PbAc2Se (#123) was studied in r²SCAN+rVV10, where its net magnetic moment μ equals 0.00 μ_B/atom.

Within rev-vdW-DF2, Nb2S (#123) is found to have a V/N of 16.9 Å3/atom.

Within Meep, on r²SCAN with the gap of HSE06, Ag2Li3NaSb2 (#115) is found to have a wire-grid polarizer extinction ratio at 365 nm of 51.7 dB and a wire-grid polarizer transmittance at 365 nm of 58 %.

GeTe (Cmc21) was studied in r²SCAN+D4, where its bulk modulus B equals 24 GPa. Experiment gives GeTe (R3m) a bulk modulus of 49.9 GPa.

Ho3AsSeS (P63mc) was studied in r²SCAN+rVV10, where its bulk modulus B equals 95 GPa.

Ga3BN4 (#8) was studied in HSE06, where its net magnetic moment μ equals 0.00 μ_B/atom.

PtNiO3 (#161) was studied in r²SCAN+U, where its bulk modulus B equals 223 GPa.

Within r²SCAN+U, MoO3 (#193) is found to have a heat of formation of -1.88 eV per atom. In the lab, MoO3 (Pnma) shows a formation enthalpy of -712 kJ/mol (298 K).

The (001) facet of Zr12AlScN16 (#123) was studied in r²SCAN, where its surface energy equals 1.44 J m⁻².

TeO3 (R-3c) was studied in r²SCAN, where its net magnetic moment μ equals 0.00 μ_B/atom.

Within r²SCAN+rVV10, PtSb2Te5 (#166) is found to have a density of 7.41 g/cm^3, an energy above the lowest-energy combination of other phases of 30 meV atom⁻¹, an atomization energy per atom of 3.24 eV per atom and a DOS at the Fermi level of 0.09 per eV per atom.

Within r²SCAN+rVV10, α-NbO2 is found to have a V/N of 11.7 Å3/atom. As measured, it has a volume of 11.71 Å³/atom (diffraction).